Computed values

Within r²SCAN, Sr2PbAl3Ge3H3 (space group No. 146) is found to have an average volume per atom of 19.6 Å³ per atom.

Sc2AsPO8 (space group No. 119) was studied in GGA-PBEsol, where its average volume per atom equals 11.1 Å³ per atom.

Ge2Sc2Se5 (space group P-3m1) was studied in rev-vdW-DF2, where its average volume per atom equals 23.5 Å³ per atom.

PtNiGe (space group No. 59) was studied in GGA-PBEsol, where its average volume per atom equals 13.7 Å³ per atom.

MgSnN2 (space group No. 156) was studied in r²SCAN, where its average volume per atom equals 14.0 Å³ per atom.

Within PET-OMat-S (machine-learned potential), ordered CdSe0.75Te0.25 (space group No. 38) is found to have an average volume per atom of 31.5 Å³ per atom.

ordered Al0.75Ga0.25P (space group No. 186) was studied in GGA-PBE, where its average volume per atom equals 20.9 Å³ per atom.

TaWSi4 (space group C2/m) was studied in GGA-PBEsol, where its average volume per atom equals 13.9 Å³ per atom.

Within PET-OMat-S (machine-learned potential), ordered CdSe0.5Te0.5 (space group No. 31) is found to have an average volume per atom of 33.0 Å³ per atom.

ordered Co2Hf0.5Zr0.5Si2 (space group No. 65) was studied in SevenNet-0 (machine-learned potential), where its average volume per atom equals 13.5 Å³ per atom.

Within GFN1-xTB (tight binding), fluorite-type CoSi2 (space group No. 225) is found to have an average volume per atom of 13.7 Å³ per atom. In the lab, it shows a volume of 12.87 Å³/atom (diffraction).

Within r²SCAN, Mg5Cd (space group P-62m) is found to have an average volume per atom of 21.7 Å³ per atom.

CoRu3Si8 (space group No. 221) was studied in MACE-MPA-0 (machine-learned potential), where its average volume per atom equals 14.6 Å³ per atom.

PdAu (space group No. 166) was studied in SevenNet-l3i5 (machine-learned potential), where its average volume per atom equals 16.8 Å³ per atom.

Within GGA-PBE, MgO (space group Fm-3m) is found to have an average volume per atom of 9.6 Å³ per atom. Measurements on it find a volume of 9.31 Å³/atom (296 K, diffraction).

Within GGA-PBE, ZrNbB4 (space group Immm) is found to have an average volume per atom of 9.7 Å³ per atom.

Within SevenNet-l3i5 (machine-learned potential), orthorhombic CuSe2 is found to have an average volume per atom of 19.9 Å³ per atom. In the lab, it shows a volume of 19.43 Å³/atom (diffraction).

Within MACE-MPA-0 (machine-learned potential), BiSbCr2O6 (space group No. 146) is found to have an average volume per atom of 13.1 Å³ per atom.

MoP4 (space group No. 15) was studied in GGA-PBEsol, where its average volume per atom equals 16.0 Å³ per atom.

Janus PtSSe (space group P3m1) was studied in PBE+D3(BJ), where its average volume per atom equals 18.4 Å³ per atom.

Within GGA-PBE, alpha-PbO2-type GeO2 is found to have an average volume per atom of 9.5 Å³ per atom. In the lab, GeO2 (P42/mnm) shows a volume of 9.22 Å³/atom (diffraction).

Within SevenNet-l3i5+D3(BJ) (machine-learned potential), ordered MgS0.5Se0.5 (space group No. 160) is found to have an average volume per atom of 24.0 Å³ per atom.

Within GFN1-xTB (tight binding), alpha-Ge is found to have an average volume per atom of 24.4 Å³ per atom. As measured, Ge (Fd-3m) has a volume of 22.64 Å³/atom (298 K, diffraction).

ordered SnGe0.5Si1.5N4 (space group No. 6) was studied in DFT-LDA, where its average volume per atom equals 12.2 Å³ per atom.

Within DFT-LDA, LiY3S3TeSe (space group No. 174) is found to have an average volume per atom of 34.5 Å³ per atom.

Al3In5P2As2Sb4 (space group Cm) was studied in PBE+D3, where its average volume per atom equals 29.1 Å³ per atom.

ordered In0.2Al0.8Sb (space group No. 8) was studied in GGA-PBEsol, where its average volume per atom equals 30.3 Å³ per atom.

Within DFT-LDA, Mg3PbO4 (space group No. 107) is found to have an average volume per atom of 15.9 Å³ per atom.

Within GGA-PBE, CsKS3 (space group Cmc21) is found to have an average volume per atom of 32.5 Å³ per atom.

ScZr3N (space group Cmcm) was studied in PET-OMat-S (machine-learned potential), where its average volume per atom equals 19.3 Å³ per atom.

Within GGA-PBEsol, rutile MgF2 (space group No. 136) is found to have an average volume per atom of 11.0 Å³ per atom. In experiments on it, the volume is 10.88 Å³/atom (diffraction).

Within GGA-PBEsol, LaNi2B2C (space group No. 139) is found to have an average volume per atom of 11.4 Å³ per atom.